PBE gives HfWMo2N4 (P2/m, No. 10) an atomic volume of 10.5 Å3/atom.
MACE-MPA-0 (machine-learned potential) predicts that CdHg3SeTe3 (P4/mmm) has an atomic volume of 28.3 Å3/atom.
PBEsol+D3(BJ) gives B3 AlP ((001) biaxial strain, ε = +0.8%) an atomic volume of 20.1 Å3/atom.
PBE gives CdZnTe2 (R3m) (at 1 GPa) an atomic volume of 32.0 Å3/atom.
MACE-MPA-0 (machine-learned potential) predicts that CaIn2Si2 (P4mm, No. 99) ((001) biaxial strain, ε = +1%) has an atomic volume of 28.5 Å3/atom.
optB88-vdW gives Nb ((001) biaxial strain, ε = +1%) an atomic volume of 18.4 Å3/atom. In experiments on unstrained Nb (Im-3m), the volume is 17.98 Å³/atom (diffraction).
PET-OMat-S (machine-learned potential) gives cubic perovskite PbSnO3 an atomic volume of 14.1 Å3/atom. Measurements on PbSnO3 (Fd-3m) find a volume of 15.39 Å³/atom (diffraction).
r²SCAN predicts that TiTaNbC3 (I4mm, No. 107) has an atomic volume of 10.9 Å3/atom.
PBE predicts that KLaSn2O6 (P4/mmm, No. 123) has an atomic volume of 14.1 Å3/atom.
MACE-MPA-0 (machine-learned potential) predicts that HfTaMoC3 (P-3m1, No. 164) has an atomic volume of 11.4 Å3/atom.
CHGNet 0.3.0 (machine-learned potential) predicts that KScTi2O6 (I-42m, No. 121) (at p = 12 GPa) has an atomic volume of 10.6 Å3/atom.
PET-MAD-S 1.6 (machine-learned potential) gives hexagonal NiSe ((11-20) biaxial strain, ε = +2%) an atomic volume of 15.3 Å3/atom. In experiments on unstrained NiSe (P63/mmc), the volume is 15.51 Å³/atom (diffraction).